First-principles data

At the rev-vdW-DF2 level, hexagonal Nb₂WMo₃S₆Se₆ (space group P6̄2m) shows a volume of 19.5 Å³/atom.
According to GGA-PBEsol, Sc3AlN4 (space group C2/m) has a volume of 10.5 Å³/atom.
When SnSe2 (P-3m1) is measured, the volume is 25.64 Å³/atom (diffraction). According to RPBE+D3, 4H-SnSe2 (space group P63mc) has a volume of 27.1 Å³/atom.
In the lab, GeTe (Fm-3m) shows a volume of 27.16 Å³/atom (diffraction). According to PET-MAD-S 1.6 (machine-learned potential), cubic GeTe (space group Fm3̄m) has a volume of 26.6 Å³/atom.
According to GGA-PBEsol, Al5InN6 (space group C2/m) has a volume of 9.1 Å³/atom.
According to PET-OMat-S+D3(BJ) (machine-learned potential), monoclinic Sc₂In₃AlN₆ (space group P2/m) has a volume of 11.5 Å³/atom.
At the MACE-MPA-0 (machine-learned potential) level, SrMgAlTaO6 (space group F-43m) shows a volume of 11.7 Å³/atom.
According to LDA, monoclinic HfZrS₆ (space group Pm) has a volume of 19.3 Å³/atom.
At the PBE+D3(BJ) level, trigonal HfSeTe (space group P3m1) shows a volume of 26.4 Å³/atom.
In experiments on Mn (I-43m), the volume is 12.20 Å³/atom (diffraction). According to GGA-PBE, cubic Mn (space group Fm3̄m) (remark: doubtful) has a volume of 10.8 Å³/atom.
At the SevenNet-0 (machine-learned potential) level, rhombohedral Ga₆BiPO₁₄ (space group R3m) shows a volume of 12.1 Å³/atom.
At the PET-OMat-S (machine-learned potential) level, tetragonal Au₄Ga₂Sn₄BiSb (space group P4̄2m) shows a volume of 25.3 Å³/atom.